First-principles data

| crystal | symmetry | system | theory | remark | result | measured |
|---|---|---|---|---|---|---|
| nickel orthotellurate (Ni3TeO6) | R3 | - | HSE06+D3 | D3 may have made this false | atomic volume 10 A^3/atom | volume 10.34 Å³/atom (diffraction) |
| LaRu4Sb12 | Im-3 | - | r²SCAN, corrected for spin-orbit coupling | - | enthalpy of formation -0.4 eV per atom | - |
| potassium triborate (KB3O5) | P21/c | - | MACE-MPA-0 (a learned potential that was trained on PBE), at its own relaxed structure and not DFT's | - | enthalpy of formation -2.4 eV per atom | K2B6O10 (phase not stated): formation enthalpy -1107.4 kcal/mol, or -2.6679 eV/atom (polycrystal, 298 K, solution calorimetry) |
| zinc aluminate spinel | - | on the r2SCAN structure | HSE | - | calculated band gap E_g 6.0 eV | - |